Calculated properties

Rb₂Pd₃S₄ (space group Fmmm) by hybrid DFT (HSE06) => calculated bandgap energy 2.1 eV
RbAg3Te2 (space group C2/m) by hybrid DFT (HSE06) => calculated bandgap energy 1.0 eV
cation-ordered wurtzite Zn₃WN₄ by DD-r2SCANH with spin-orbit coupling => calculated bandgap energy 4.2 eV; vs observed: band gap = 4.0 eV (powder, diffuse reflectance)
NaPaO₃ (space group R3c) by hybrid DFT (HSE06) => calculated bandgap energy 5.2 eV
phosphorus oxynitride (space group P3₂) by hybrid DFT (HSE06) => calculated bandgap energy 7.2 eV
SnGeTe2 (space group Cm), start: r²SCAN by GW (G0W0@r2SCAN) => calculated bandgap energy 0.7 eV
Li₂ZrTeO₆ (space group R3) by an optimally tuned hybrid with spin-orbit coupling => calculated bandgap energy 5.9 eV; vs observed: band gap = 4.06 eV
AsTeBr (space group C2/m) by r2SCAN+rVV10 => calculated bandgap energy 0.5 eV